antifluorite Na$_2$Se (Fm$\bar{3}$m)
functional: PBE+D3(BJ)
remark: doubtful
harmonic mean of the directional hole effective masses: 0.751 mₑ

MgZnS2 (P-4m2)
functional: LDA
mean atomic volume: 20.1 A^3/atom

InAlPAs (Pmm2), -0.5% biaxial strain in the (001) plane
functional: RPBE
harmonic mean of the directional hole effective masses: 0.168 mₑ
E$_{strained}$ − E$_{unstrained}$: 0.382 meV atom⁻¹
average in-plane stress (tensile positive): -0.477 GPa

rock-salt SeSr, under 2 GPa pressure
functional: PBE
mean atomic volume: 30.0 A^3/atom
experiment: SeSr (Fm-3m) at ambient pressure: volume = 30.23 Å³/atom (diffraction)